First-principles data

compound; symmetry; case; functional; calculated E_g [eV]; experimental value
ordered BeSe0.25S0.75; Amm2, #38; -; B1WC; 3.87; -
Sr2ThLi2S5; C2/m; -; GGA-PBEsol; 1.40; -
ordered GdNiSi2.5Ge0.5; Amm2, #38; -; HSE06 hybrid DFT; 0.00; -
NbVMn2; Cmmm, #65; -; AM05; 0.00; -
Cs2NaSbBr6; Fm-3m, #225; -; MS-B86bl; 2.72; -
In3GaN3Sb; R3m, #160; -; GGA-PBEsol; 0.00; -
Ga4AsBi3; I-42m, #121; on the lattice of Ga4AsSb3; HSE06 hybrid DFT; 0.00; -
ScSi2 (scandium disilicide); P21/m, #11; -; HISS; 0.00; -
Mn3FeB4; Pm, #6; -; PBEsol+DMFT; 0.00; -
Ba2AlSbO6; Fm-3m; -; WC; 1.54; -
γ-Si3N4; Fd-3m; +3% uniaxial strain along [111]; HSE06 hybrid DFT; 4.46; unstrained Si3N4 (γ, spinel, Fd-3m): band gap = 5.05 eV
AgSeO4; P-1, #2; on the lattice of AgSO4; r2SCAN meta-GGA; 0.00; -
TiS2; Pbcn; -; r2SCAN meta-GGA; 0.53; TiS2 (P-3m1): band gap = 0.3 eV (give or take 0.1, an indirect gap, at an unstated temperature, by angle-resolved photoemission, on a nearly stoichiometric sample)
Ba2In6BiSb; Amm2; -; r2SCAN+SOC; 0.00; -
HfZn2Sb; I-4m2, #119; -; HSE06 hybrid DFT; 0.00; -
NOBrF4; I4cm, #108; at 3 GPa; r2SCAN+D4; 2.11; -
AgAuSn4Bi6; P1, #1; -; r2SCAN meta-GGA; 0.00; -
LuTi2Ga4; I4/mmm, #139; +1.2% uniaxial strain along [001]; vdW-DF-cx; 0.00; -
Sc4B2SbTe; P-6m2, #187; -; vdW-DF2; 0.00; -
SO2 (sulfurous anhydride); Aea2, #41; at 1 GPa; PBE0-1/3; 5.86; -
ordered In0.75Al0.25P0.25Sb0.75; R3m, #160; -; r2SCAN+D3(BJ)-ATM; 0.00; -
Tl2SnPbBr6; R3, #146; -; HSE06 hybrid DFT; 2.73; -
SrNiAuZn2; Cmcm; -; BLYP; 0.00; -
BeZn4S5; I-4m2, #119; +2.4% biaxial strain in the (001) plane; HSE06 hybrid DFT; 3.63; -